Calculated properties

Formula; Symmetry; System; Functional; Result; experimental value
RuCoNiCu; I-4m2; -; SevenNet-0 (machine-learned potential); E_f 0.21 eV/atom; -
Ge3Si2C; Cm; neutral Si-site vacancy (next to 1 C), 36-atom cell, from the pure elements; PBEsol; E_f 2.20 eV; -
rock-salt SnSe; Fm-3m; (110) surface, 12.6 Å film; HSE06; ionization energy 4.74 eV; SnSe (orthorhombic (GeS-type, Pnma)): ionisation energy 4.92 eV ((100) face, XPS secondary cut-off)
HfSnO4; Cmmm; N substituting for O (next to 2 Hf and 1 Sn), under -0.8% of biaxial strain in the (010) plane ({110} on the underlying tetragonal axes), 25% N; PW91; "total magnetic moment per cell 1 Bohr magnetons; largest on-site spin moment 0.544 Bohr magnetons"; -